crystal  symmetry  system  functional  calculated energy gap [eV]  lab value
Ba2InO3F  P4/nmm  +2% biaxial strain in the (001) plane  DD-PBE0  4.61  unstrained Ba2InO3F (P4/nmm): band gap 4.28 eV (powder, diffuse reflectance)
BaZrAs2O8  C2/m  in the unit cell of BaTiAs2O8  GGA-PBEsol  3.69  -